GGA-PBEsol run on ordered Hf0.25Ti0.75O2 (Cm), -2.4% (001) biaxial strain finished: unit-cell parameter a = 12.13 Å, b lattice parameter = 3.707 Å, c-axis lattice parameter = 6.747 Å, mass per unit volume = 5.136 g/cc, average nearest-neighbor distance = 1.857 Å, minimum distance from Ti to its nearest neighbors = 1.741 Å
GGA-PBEsol run on CoNi2Si6 (Immm) finished: unit-cell parameter a = 3.784 Å, b lattice parameter = 5.332 Å, c-axis lattice parameter = 11.35 Å, mass per unit volume = 5.001 g/cc, average nearest-neighbor distance = 2.303 Å
GGA-PBEsol run on ordered AlAs0.25Sb0.75 (I-42m), -1.2% (001) biaxial strain finished: unit-cell parameter a = 5.975 Å, c-axis lattice parameter = 12.22 Å, mass per unit volume = 4.173 g/cc, average nearest-neighbor distance = 2.544 Å, minimum distance from Al to its nearest neighbors = 2.479 Å, longest Al–neighbour distance in the first coordination sphere = 2.668 Å
GGA-PBEsol run on FeCo2Ni (P-6m2) finished: unit-cell parameter a = 2.456 Å, c-axis lattice parameter = 8.102 Å, mass per unit volume = 9.117 g/cc, average nearest-neighbor distance = 2.448 Å
GGA-PBEsol run on NbTi3Si3Ge (Pm) finished: unit-cell parameter a = 4.402 Å, b lattice parameter = 3.581 Å, c-axis lattice parameter = 7.530 Å, mass per unit volume = 5.503 g/cc, average nearest-neighbor distance = 2.577 Å, ∠(a, c) of the conventional cell = 90.79 °
GGA-PBE run on Rb4SnO4 (P-1), +1% axial strain in the [100] direction finished: unit-cell parameter a = 6.976 Å, b lattice parameter = 6.945 Å, c-axis lattice parameter = 10.20 Å, mass per unit volume = 4.072 g/cc, average nearest-neighbor distance = 2.371 Å, minimum distance from Rb to its nearest neighbors = 2.805 Å [measured: Rb4SnO4 (P-1): a = 6.773, b = 6.776, c = 10.122 Å (diffraction, on the paper's own axes)]
GGA-PBEsol run on ordered ZnS0.5Se0.5 (P3m1), -3.6% (0001) biaxial strain finished: unit-cell parameter a = 3.742 Å, c-axis lattice parameter = 19.53 Å, mass per unit volume = 5.084 g/cc, average nearest-neighbor distance = 2.319 Å, minimum distance from Se to its nearest neighbors = 2.374 Å, longest Se–neighbour distance in the first coordination sphere = 2.428 Å
GGA-PBEsol run on Ga3P2As (Imm2) finished: unit-cell parameter a = 3.897 Å, b lattice parameter = 11.69 Å, c-axis lattice parameter = 5.509 Å, mass per unit volume = 4.580 g/cc, average nearest-neighbor distance = 2.368 Å
rev-vdW-DF2 run on Sb2TiAlO6 (Pmm2) finished: unit-cell parameter a = 3.703 Å, b lattice parameter = 7.396 Å, c-axis lattice parameter = 4.518 Å, mass per unit volume = 5.561 g/cc, average nearest-neighbor distance = 1.918 Å
PBE+U run on Ag2NiGe2O6 (Fdd2) finished: unit-cell parameter a = 7.408 Å, b lattice parameter = 22.60 Å, c-axis lattice parameter = 7.705 Å
GGA-PBE run on SnPb3Se4 (Cmmm), +0.75% (001) biaxial strain finished: unit-cell parameter a = 8.796 Å, b lattice parameter = 12.42 Å, c-axis lattice parameter = 4.334 Å, mass per unit volume = 7.406 g/cc, average nearest-neighbor distance = 3.076 Å, minimum distance from Se to its nearest neighbors = 3.055 Å
LDA run on ordered In1.5Ga0.5O3 (R3) finished: unit-cell parameter a = 5.346 Å, c-axis lattice parameter = 14.08 Å, mass per unit volume = 7.293 g/cc, average nearest-neighbor distance = 2.030 Å